Simulation summary

At the PET-OMAD-S (machine-learned potential) level, BaSiN2 (Cmce) (+2% [010] uniaxial strain) shows a volume of 15.2 Å³/atom. When unstrained BaSiN2 (Cmce) is measured, the volume is 15.09 Å³/atom (150 K, diffraction). According to PBE+D3(BJ), Mo2WTiSe6Te2 (Cm) (-1% isotropic strain within the (100) plane) has a volume of 20.7 Å³/atom. At the rSCAN level, BaSrTi2O6 (Fm-3m) (remark: doubtful: it includes the strain energy of another functional's geometry) shows a formation energy of -3.43 eV/atom. At the PBEsol level, RbThCuS3 (Cmcm) shows a shear modulus (Hill average) of 17.62 GPa, a Young's modulus (Hill average) of 45.15 GPa, a Poisson's ratio (Hill average) of 0.282, a longitudinal speed of sound in a polycrystal of 3.342 km/s and a transverse speed of sound in a polycrystal of 1.843 km/s.